DFT results

DFT-PBEsol predicts that monoclinic In2GaAl3N6 (Cm, monoclinic) (-0.8% [010] uniaxial strain) has a volume of 12 Å³ per atom.
Experiment gives CuWO4 (P-1) a volume of 11.02 Å³/atom (diffraction). DFT-PBE gives triclinic CuWO4 (copper tungstate) (P-1, triclinic) a volume of 12 Å³ per atom.
AM05 predicts that CuAu-ordered Ga0.5Al0.5N has a volume of 11 Å³ per atom.
GFN1-xTB (tight binding) gives trigonal In6SbAs5 (P3m1, trigonal) (-3% [0001] uniaxial strain) a volume of 29 Å³ per atom.